Calculated properties

r2SCAN-L run on α-cristobalite silica finished: V/N = 13.9 Å^3/atom; vs measured: volume = 14.40 Å³/atom (338 K, diffraction)
rSCAN run on Al4SnSiS2 (I-4) finished: theoretical bandgap energy = 1.05 eV
DFT (LDA) run on NaO2Cl (Cmcm) finished: average high-frequency dielectric constant = 2.751, static refractive index n(0) averaged over directions = 1.659
optB88-vdW run on lithium tin lead bromide (Li2SnPbBr6) (#6) finished: ΔEf = -1.41 eV per atom
DFT-HSE06 run on rubidium lithium antimonide (Rb2LiSb) (#216) finished: theoretical bandgap energy = 1.46 eV
DFT-r2SCAN run on strontium lanthanum titanium oxide (SrLa2TiO6) (#148) (remark: doubtful) finished: effective mass of electrons = 2.00 m0
MS-PBEl run on titanium niobium vanadium nitride (Ti2NbV3N6) (#146) (remark: doubtful: it includes the strain energy of another functional's geometry) finished: ΔEf = -1.08 eV per atom
DFT-PBEsol run on tungsten trisulfide (#51) finished: ΔEf = -0.10 eV per atom
r2SCAN+D3(BJ) run on Br2Se2Ti (#12) (remark: without LO-TO splitting) finished: highest-frequency Γ mode without LO–TO splitting = 347 1/cm
DFT-r2SCAN run on GeSi5 (#4) finished: highest zone-center phonon frequency of the computed cell = 500.1 1/cm, mixing energy relative to Ge and Si in the P43212 structure = 13.16 meV atom⁻¹
LDA+U run on BNbO4 (#82) (remark: without LO-TO splitting) finished: highest-frequency Γ mode without LO–TO splitting = 1150 1/cm
DFT-r2SCAN run on Pd-Mg-Sn compound PdMgSn (#216) (remark: without LO-TO splitting) finished: highest-frequency Γ mode without LO–TO splitting = 226 1/cm
PET-OMat-S (machine-learned potential) run on AgCuHgSe2SnTe2 (#5) finished: ΔEf = -0.20 eV per atom
MACE-MPA-0 (machine-learned potential) run on strontium copper gold oxide (Sr2CuAuO4) (#123) (remark: without LO-TO splitting) finished: highest-frequency Γ mode without LO–TO splitting = 606 1/cm
DFT-PBEsol run on KAlSbH (R3m) finished: theoretical bandgap energy = 1.69 eV
MGGAC run on Br2O2Sr2Zn (#12), under biaxial strain of +1% in the (100) plane finished: theoretical smallest direct gap = 4.920 eV
revTPSS run on Mg3AgAl3Ge2 (P-62m) finished: theoretical bandgap energy = 0.00 eV
GFN1-xTB (tight binding) run on Ag2BeBr2I2 (#42) finished: vL (polycrystal) = 2.205 km/s, aggregate shear-wave velocity VS = 1.073 km/s, Debye temperature from elastic constants = 111.9 K
vdW-DF2 run on AlCLuO (#186) finished: effective mass of electrons = 0.49 m0
DFT (LDA) run on dhcp palladium finished: density of states within about 0.2 eV of the Fermi energy = 2.216 states/eV per atom, mean Fermi velocity ⟨vF⟩ = 2.336 10⁵ m/s
DFT-r2SCAN run on Sr2Ru4Si2AsP (Amm2), -1% uniaxial strain along [010] finished: density of states within about 0.2 eV of the Fermi energy = 0.449 states/eV per atom, ΔE vs. the undeformed cell = 1.496 meV atom⁻¹, uniaxial normal stress (compression negative) = -2.514 GPa
DFT (LDA) run on Ba-Pd-Sn compound BaPdSn (#194) finished: density of states within about 0.2 eV of the Fermi energy = 1.010 states/eV per atom
PET-OMat-S (machine-learned potential) run on hafnium titanium aluminum boride (HfTi2AlB) (#123), at the lattice parameters of HfTi2InB (remark: without LO-TO splitting) finished: highest-frequency Γ mode without LO–TO splitting = 665 1/cm
DFT-PBEsol run on Sn4SSe2Te (P2/m), on the lattice of Pb4SSe2Te (remark: without LO-TO splitting) finished: highest-frequency Γ mode without LO–TO splitting = 141 1/cm
MACE-MPA-0 (machine-learned potential) run on Nb3Ru2Mo4 (P-3m1) (remark: without LO-TO splitting) finished: highest-frequency Γ mode without LO–TO splitting = 214 1/cm
DFT (LDA) run on Nb-Cu-Al-In compound Nb8Cu2AlIn (#89) finished: density of states within about 0.4 eV of the Fermi energy = 0.903 states/eV per atom
PBE0 run on ordered Sc0.875Ga0.125N (#123) finished: theoretical smallest direct gap = 1.706 eV
HISS+SOC run on gold gallium boride (Au3Ga2B) (#25), at the lattice parameters of Ir3Ga2B finished: theoretical bandgap energy = 0.00 eV
DFT-r2SCAN run on calcium diantimonide (#11) (remark: doubtful: this method may have relaxed the cell to another structure than the given one) finished: density of states within about 0.2 eV of the Fermi energy = 0.111 states/eV per atom
MACE-MPA-0 (machine-learned potential) run on calcium zinc oxide (CaZnO2) (#152) finished: stiffness matrix element C44 = 26.51 GPa, ν_VRH = 0.394, vL (polycrystal) = 5.652 km/s, aggregate shear-wave velocity VS = 2.362 km/s, Debye temperature from elastic constants = 326.9 K
DFT-r2SCAN run on scandium gallium aluminum nitride (ScGaAl2N4) (#25), (001) plane strained biaxially by +2%, remaining dimensions unchanged finished: softest optical mode frequency at q = 0 (negative if unstable) = 161.6 1/cm, average high-frequency dielectric constant = 5.246, static refractive index n(0) averaged over directions = 2.290
GW (G₀W₀@HSE06) run on Ag2InGaTe4 (I-4), at 2 GPa finished: theoretical smallest direct gap = 1.475 eV; vs measured: AgGa0.5In0.5Te2 (alloy, I-42d): band gap = 1.16 eV (film, 295 K, optical absorption edge)